DFT results

Formula	Symmetry	Case	Theory	Remark	ΔHf [eV atom⁻¹]	experiment
GaCdInO4	R3m	-	DFT (PBEsol)	-	-1.6	-
fluorite-type PtAl2	Fm-3m	-	DFT (PBEsol)	-	-0.9	formation enthalpy -252 kJ/mol (quoted from the de Boer and Pretorius compilations)
LaFe3Si2	P6/mmm	ferromagnetic order	DFT (PBE)	-	-0.4	-
corundum-type indium oxide	R-3c	-	revPBE	-	-1.4	formation enthalpy -925.92 kJ/mol (α, 298 K)
TiPdNi2Ge4	Pm	-	DFT (PBEsol)	-	-0.3	-
MgHg	R-3m	-	DFT (PBEsol)	-	-0.2	MgHg (Pm-3m): formation enthalpy -56.3 kJ/mol, or -0.292 eV/atom (298 K, Knudsen effusion mass spectrometry)
HfW	Pm-3m	-	MACE-MPA-0 (machine-learned potential)	-	0.2	-
NbCoNiAl	P4mm	-	DFT (PBE)	-	-0.4	-
SrAl2TiO6	R32	-	DFT (PBEsol)	doubtful: it includes the strain energy of another functional's geometry	-2.9	-
Hf5VC4	P-3m1	-	LAK	doubtful: it includes the strain energy of another functional's geometry	-0.7	-
NiCu2	Fm-3m	-	r2SCAN meta-GGA	-	0.5	-
GeSi7	R3	-	r2SCAN+rVV10	doubtful: it includes the strain energy of another functional's geometry	0.2	-
Lu2AsPO8	I-4m2	-	DFT (PBEsol)	-	-2.8	-
Nb2WMoS8	Pmm2	-	optB88-vdW	doubtful: it includes the strain energy of another functional's geometry	-1.1	-
CsSn	Cmcm	-	DFT (PBEsol)	-	-0.2	-
GaSb (gallium antimonide)	Pa-3	-	PBE+D3(BJ)	doubtful: it includes the strain energy of another functional's geometry	0.0	GaSb (F-43m): formation enthalpy -41.8 kJ/mol, or -0.217 eV/atom (298 K)
MgCdZn2O4	P4mm	-	DFT-LDA	-	-1.6	-
Ni3CdGe4S8	Pm	-	r2SCAN meta-GGA	doubtful: it includes the strain energy of another functional's geometry	-0.2	-
Pb2ZrSnO6	P4/mmm	-	r2SCAN meta-GGA	doubtful: it includes the strain energy of another functional's geometry	-2.2	-
LiGaO2	P41212	-	MACE-MPA-0 (machine-learned potential)	-	-2.2	-
In2Os2O7	Fd-3m	-	DFT (PBEsol)	doubtful	-1.2	-
Na2TaSbO6	R-3	-	r2SCAN meta-GGA	doubtful: it includes the strain energy of another functional's geometry	-2.4	-
Pb2RuTaO6	P4/mmm	-	DFT (PBEsol)	-	-1.7	-
Cu4GaVO8	I-4m2	-	DFT-LDA	doubtful: it includes the strain energy of another functional's geometry	-1.4	-